r2SCAN meta-GGA run on HfTi2NiPd3As4 (space group Pm) finished: cell volume per atom = 16.6 Å³ per atom
r2SCAN meta-GGA run on CuAg2Zn3 (space group Cmmm) finished: cell volume per atom = 14.5 Å³ per atom
r²SCAN+rVV10 run on monoclinic elemental phosphorus (space group C2/m, no. 12) finished: cell volume per atom = 25.9 Å³ per atom; vs expt.: P (Cmce): volume = 19.03 Å³/atom (293 K, diffraction)
r²SCAN+rVV10 run on InPa2Se6 (space group C2/m) finished: cell volume per atom = 25.1 Å³ per atom
r2SCAN meta-GGA run on tetragonal Ti₂NbCu₂Zn₅ (space group P4/mbm, no. 127) finished: cell volume per atom = 14.4 Å³ per atom
r2SCAN meta-GGA run on orthorhombic BaRh₅As₃ (space group Cmcm, no. 63) finished: cell volume per atom = 17.8 Å³ per atom
r2SCAN meta-GGA run on orthorhombic Ca₂BiIrO₈ (space group Cmmm, no. 65) finished: cell volume per atom = 13.9 Å³ per atom
r2SCAN meta-GGA run on KTi6S8 (space group P-3) finished: cell volume per atom = 17.8 Å³ per atom
r2SCAN meta-GGA run on orthorhombic VFe₁₄Si (space group Cmmm, no. 65) finished: cell volume per atom = 11.7 Å³ per atom
r2SCAN meta-GGA run on monoclinic La₅Co₄ (space group C2/m, no. 12) finished: cell volume per atom = 25.5 Å³ per atom
r2SCAN meta-GGA run on tetragonal Pd₆InGe (space group P4/mmm, no. 123) finished: cell volume per atom = 15.4 Å³ per atom
r²SCAN+U run on tetragonal yttrium chromate(V) (space group I4₁22, no. 98) finished: cell volume per atom = 13.2 Å³ per atom; vs expt.: YCrO4 (I41/amd): volume = 13.17 Å³/atom (diffraction)
r²SCAN+rVV10 run on PuSbSe (space group P4/nmm) finished: cell volume per atom = 25.7 Å³ per atom
r2SCAN meta-GGA run on tetragonal Hf₄ZrPd (space group P4/mmm, no. 123) finished: cell volume per atom = 21.0 Å³ per atom
r2SCAN meta-GGA run on monoclinic Sc₆SiP₂S₃ (space group C2/m, no. 12) finished: cell volume per atom = 18.6 Å³ per atom
r²SCAN+rVV10 run on monoclinic In₂Sn₂Se₅ (space group C2/m, no. 12) finished: cell volume per atom = 30.4 Å³ per atom
r2SCAN meta-GGA run on orthorhombic Ba₂MgIn (space group Imm2, no. 44) finished: cell volume per atom = 38.9 Å³ per atom
r2SCAN meta-GGA run on Mn2FeZn (space group P4mm) finished: cell volume per atom = 13.6 Å³ per atom
r2SCAN meta-GGA run on TlEuMnS3 (space group P21/m) finished: cell volume per atom = 23.9 Å³ per atom
r2SCAN meta-GGA run on tetragonal Ti₄NiIr₃ (space group I4/mmm, no. 139) finished: cell volume per atom = 14.5 Å³ per atom
r2SCAN meta-GGA run on monoclinic Ba₃Au₂Ge₄ (space group C2/m, no. 12) finished: cell volume per atom = 28.2 Å³ per atom
r2SCAN meta-GGA run on MgSe2 (space group R-3m) finished: cell volume per atom = 24.8 Å³ per atom
r²SCAN+rVV10 run on rhombohedral Y₂SnSe (space group R3̄m, no. 166) finished: cell volume per atom = 27.0 Å³ per atom
r²SCAN+rVV10 run on KNa3Cl4 (space group Cmmm) finished: cell volume per atom = 23.8 Å³ per atom
r2SCAN meta-GGA run on monoclinic TaV₂Ga₂ (space group C2/m, no. 12) finished: cell volume per atom = 14.8 Å³ per atom
r2SCAN meta-GGA run on monoclinic MgSbF₅ (space group P2₁/c, no. 14) finished: cell volume per atom = 13.7 Å³ per atom
r2SCAN meta-GGA run on tetragonal MgPd₄Pt₄ (space group I4/mmm, no. 139) finished: cell volume per atom = 15.1 Å³ per atom
r²SCAN+rVV10 run on monoclinic KAlSe₂ (space group C2/c, no. 15) finished: cell volume per atom = 29.0 Å³ per atom
r2SCAN meta-GGA run on orthorhombic ThTl (space group Pbcm, no. 57) finished: cell volume per atom = 29.9 Å³ per atom; vs expt.: volume = 29.21 Å³/atom (diffraction)
r2SCAN meta-GGA run on CaMgAuGa (space group Cmc21) finished: cell volume per atom = 21.4 Å³ per atom
r2SCAN meta-GGA run on B82-Zr₂Al (space group P6₃/mmc, no. 194) finished: cell volume per atom = 20.6 Å³ per atom
r2SCAN meta-GGA run on tetragonal La₂Zn₄InAl₃ (space group P4̄m2, no. 115) finished: cell volume per atom = 20.6 Å³ per atom